DFT results

[HSE06] AlFrO2 (space group Fd-3m, no. 227): lowest optical-branch frequency at the BZ center (negative for an imaginary mode) = 86.37 cm⁻¹
[r²SCAN] Cu2YMg2 (space group I4/mmm, no. 139), in the Mg2YPd2 lattice: density of states N(E) averaged over approximately E_F ± 0.2 eV = 0.552 states/eV per atom
[LDA+SOC] CaC2-type YC2, +2% [110] uniaxial strain: density of states N(E) averaged over approximately E_F ± 0.2 eV = 0.265 states/eV per atom, mean magnitude of the group velocity on the Fermi surface = 9.045 10⁵ m/s
[vdW-DF3-opt1] cubic BaSnO3 (space group Pm-3m): volume per atom = 14.0 Å^3/atom [measured: volume 13.87 Å³/atom (diffraction)]
[PET-OMAD-S (machine-learned potential)] VWTa2 (space group P4/mmm, no. 123): lowest optical-branch frequency at the BZ center (negative for an imaginary mode) = 97.11 cm⁻¹
[r²SCAN] NbTi (space group I4/mmm, no. 139): calculated E_g = 0.00 eV
[DD-r²SCANH+SOC] LiRbCl2 (space group P4/nmm, no. 129), uniaxial [001] strain of +2.4%, laterally clamped: calculated E_g = 8.25 eV
[HSE06] Co4YMg (space group F-43m, no. 216) (remark: doubtful; without LO-TO splitting): top zone-centre optical mode = 273 cm⁻¹
[r²SCAN] YSi2TaO8 (space group I-4, no. 82): calculated minimum direct band gap = 3.960 eV
[r²SCAN] K3Cs5S2Se2 (space group Cm, no. 8), uniaxial [100] strain of +2.4%, laterally clamped: average nearest-neighbor distance = 3.447 angstrom, minimum first-shell distance around S = 3.333 angstrom, distance from S to its farthest first-shell neighbor = 3.624 angstrom
[HSEsol] ScPO4 (space group Cmmm, no. 65): calculated minimum direct band gap = 2.922 eV
[r²SCAN] WBa2O5 (space group Pnma, no. 62), +2% [001] uniaxial strain: volume per atom = 15.5 Å^3/atom